First-principles data

crystal, symmetry, system, expt., method, remark, result
SiSn, "I-4m2, No. 119", -, -, r2SCAN, -, lattice constant a 4.218 Å; lattice constant c 18.16 Å
Cu2S, I41/amd, "As substituting for S, 1 in 8", -, LDA, doubtful, density of states within about 0.4 eV of the Fermi level 0.177 states/eV per atom
HfMoN2, P-6m2, "(11-20) surface, 7.2 Å film", -, PW91, -, density of states within about 0.2 eV of the Fermi level 0.419 states/eV per atom
GaP, -, "(110) thin film, thickness ≈ 10 Å", -, PBE+D4, -, ionization potential 5.30 eV
Cu₃Ni, "Pmmm, No. 47", "(110) surface, film 8.3 angstroms in thickness", -, PBEsol, doubtful: it includes the strain energy of another functional's geometry, surface energy 2.19 J/m²
W₂Nb₂S₅Se₃, "P3m1, No. 156", "neutral antisite Nb on the W sublattice (next to 3 S and 3 Se), 48 atoms/cell", -, GFN1-xTB (tight binding), -, density of states within about 0.4 eV of the Fermi level 0.628 states/eV per atom
MoS₂, -, nanosheet, -, optB88-vdW, -, electron affinity 4.46 eV
Mo, -, -, volume 15.59 Å³/atom (diffraction), PBEsol, -, volume 15.3 Å³ per atom
Al₂NiPt, "I4/mmm, No. 139", "(100) surface, film 4.1 angstroms in thickness", -, PBEsol, -, surface energy 1.66 J/m²
As₂Se₃, "C2/m, No. 12", -, volume 23.13 Å³/atom (diffraction), PBE+D3(BJ), -, volume 22.9 Å³ per atom
GaBP2, P3m1, "Ge substituting for Ga, 1 in 9", -, PBE, -, computed widest gap near the Fermi level 0.333 eV; computed gap between filled and empty levels 0.000 eV
lonsdaleite (C), "P6₃/mmc, No. 194", "(10-11) surface, d_slab = 6.8 Å, hydrogen termination", -, PBE, -, distance between the film's outermost nuclei other than H 6.688 Å; shortest distance between two atoms other than H 1.529 Å
marcasite-type RuSb₂, -, "Pb substitutional on Sb, on 1 of 16 sublattice sites", -, PET-MAD-S 1.6+D3(BJ) (machine-learned potential), -, substitution energy 0.86 eV
W2Ta, P-3m1, "(10-10) surface, 3.9 Å film", -, PET-MAD-S 1.6 (machine-learned potential), -, surface energy 3.40 J/m²
WAlN2, P3m1, "(11-20) surface, 4.5 Å film", -, vdW-DF-C09, -, work function 3.47 eV
WSe2, P63/mmc, "neutral Li interstitial, under -4.5% of biaxial strain in the (0001) plane, 24-atom cell, Se-rich", -, PBE+D3(BJ), -, defect formation energy 0.15 eV
alpha-Al₂O₃, "R-3c, No. 167", "N substitutional on O, on 1 of 24 sublattice sites", -, PBE, -, net spin moment of the cell 1 μB; largest spin moment on one atom 0.548 μB
InScYN₃, -, "(010) thin film, film thickness ~7 Å, plane indexed on the ordered lattice, Ga replacing the outermost Y atoms", -, HSE06, -, ionization potential 5.19 eV
orthorhombic RuZrP, -, -, "a = 6.417, b = 3.862, c = 7.322 Å (on the paper's own axes)", PBEsol, -, lattice constant a 6.401 Å; lattice constant b 3.853 Å; lattice constant c 7.281 Å; density 8.258 g/cm³; mean distance to the nearest neighbour 2.502 Å; shortest distance between two atoms 2.386 Å
thortveitite-type In₂Ge₂O₇, -, "(110) surface, film 5.3 angstroms in thickness", bulk In2Ge2O7 (C2/m): band gap 4.43 eV, PBE, -, computed smallest direct gap 1.670 eV
In4Se3S, Cm, "sheet, 1 layer", -, PBE+D3(BJ), -, energy of formation -0.44 eV per atom
Nb₆C₂N, "P312, No. 149", -, -, PBE, -, computed band gap 0.00 eV
Al₃NiPt, "Cm, No. 8", "neutral N at an interstitial site, referenced to the elemental phases, 30 atoms per supercell, biaxial ε∥ = -0.5% in (11-20)", -, revPBE, doubtful: it includes the strain energy of another functional's geometry, defect formation energy 0.96 eV
Pd₂SrAs₂, "I4/mmm, No. 139", -, -, LDA, -, density of states within about 0.2 eV of the Fermi level 0.394 states/eV per atom